WMoS3Se (P3m1)
functional: DFT (LDA)
calculated lowest direct band-gap energy E_dir: 0.863 eV

ordered Ge₁.₅Si₁.₅N₄ (P6̄), +2.4% biaxial strain in the (0001) plane, other dimensions held
functional: DFT-HSE06
calculated bandgap: 4.12 eV

Mg2TiGeO6 (R3)
functional: DFT-r2SCAN
atomic volume: 9.9 Å3/atom

CsRbSnF₆ (P3m1)
functional: optB88-vdW
remark: doubtful
harmonic average of the effective mass of holes over crystal directions: 8.088 m_0

CsCl-type AgF, -1% biaxial strain in the (001) plane
functional: DFT-PBEsol
strain energy Es: 1.056 meV atom⁻¹
average of the two in-plane principal stresses (tension taken as positive): -1.072 GPa

Sr₂SnTiO₆ (P4/mmm)
functional: PBE0
calculated bandgap: 4.01 eV

2H-WTe₂
functional: DFT (LDA)
calculated bandgap: 0.85 eV
experimental value: WTe2 (1T'): band gap 0.06 eV (monolayer, film, epitaxial, approximate, spin-orbit gap, STS and ARPES)

AlB2-type YB₂
functional: DFT-PBEsol
near-Fermi-level density of states (DOS, window half-width ≈ 0.2 eV): 0.331 states/eV per atom
mean carrier speed at the Fermi energy: 6.002 10⁵ m/s
arithmetic mean of the Voigt and Reuss shear moduli: 161.6 GPa
aggregate Young's modulus Y (VRH): 369.8 GPa
second-order elastic constant C11: 384.4 GPa
second-order elastic constant C12: 46.71 GPa

Ir (Fd3̄m)
functional: DFT-PBE
atomic volume: 15.6 Å3/atom
experimental value: Ir (Fm-3m): volume 14.15 Å³/atom (diffraction)

La₆CdInC₂ (P4/mmm)
functional: MACE-MPA-0 (machine-learned potential)
lowest optical-branch frequency at the BZ center (negative for an imaginary mode): -117.8 cm^-1

Ca2MnGeO5 (Cm)
functional: PBE+U
atomic volume: 14.1 Å3/atom

ordered Sn₀.₅Si₀.₁₂₅Ge₀.₃₇₅ (P3m1), -1.5% biaxial strain in the (0001) plane
functional: DFT-PBEsol
strain energy Es: 5.185 meV atom⁻¹
average of the two in-plane principal stresses (tension taken as positive): -1.921 GPa

Co₇Ni (Pmm2)
functional: LAK
net magnetization: 1.66 μ_B/atom

LaLi2Al3 (P6/mmm)
functional: MACE-MPA-0 (machine-learned potential)
second-order elastic constant C44: 46.21 GPa
isotropic Poisson ratio (VRH): 0.201
polycrystalline longitudinal sound velocity: 5.710 km s⁻¹
S-wave velocity of the polycrystalline material: 3.493 km s⁻¹
Debye temperature from elastic wave velocities: 427.2 K

LaThW₂B₈ (Amm2)
functional: DFT-PBEsol
atomic volume: 11.2 Å3/atom

WN (I4/mmm), +2.4% biaxial strain in the (001) plane
functional: DFT-PBE
atomic volume: 12.5 Å3/atom
experimental value: unstrained WN (P-6m2): volume 10.23 Å³/atom (diffraction)

InAlS₃ (R32)
functional: DFT-PBE
E_form: -0.74 eV atom⁻¹

ordered MoS₀.₅Se₁.₅ (P6̄m2), -1.5% biaxial strain in the (0001) plane, other dimensions held
functional: HSE06@PBE
calculated bandgap: 0.84 eV

V₃B₄ (Immm)
functional: DFT-PBEsol
near-Fermi-level density of states (DOS, window half-width ≈ 0.2 eV): 0.404 states/eV per atom

NbWTi₂Se₈ (P3m1), at 6 GPa
functional: PBE+D3(BJ)
near-Fermi-level density of states (DOS, window half-width ≈ 0.4 eV): 0.442 states/eV per atom

Bh CoPt (P-6m2)
functional: SevenNet-l3i5 (machine-learned potential)
atomic volume: 13.7 Å3/atom
experimental value: CoPt (P4/mmm): volume 13.34 Å³/atom (diffraction)

ordered K₀.₈Na₀.₂Cl (R3̄m), +1.2% biaxial strain in the (0001) plane
functional: MACE-MPA-0 (machine-learned potential)
strain energy Es: 0.753 meV atom⁻¹
average of the two in-plane principal stresses (tension taken as positive): 0.326 GPa

ordered Sn₀.₅Ge₀.₅Se₂, ultrathin sheet
functional: HSE06+D3(BJ)
calculated bandgap: 0.88 eV

NiAgPt₂ (P4/mmm)
functional: EAM (force field)
arithmetic mean of the Voigt and Reuss shear moduli: 67.99 GPa
aggregate Young's modulus Y (VRH): 185.2 GPa
second-order elastic constant C11: 275.7 GPa
second-order elastic constant C12: 190.7 GPa
second-order elastic constant C13: 196.4 GPa
second-order elastic constant C33: 291.1 GPa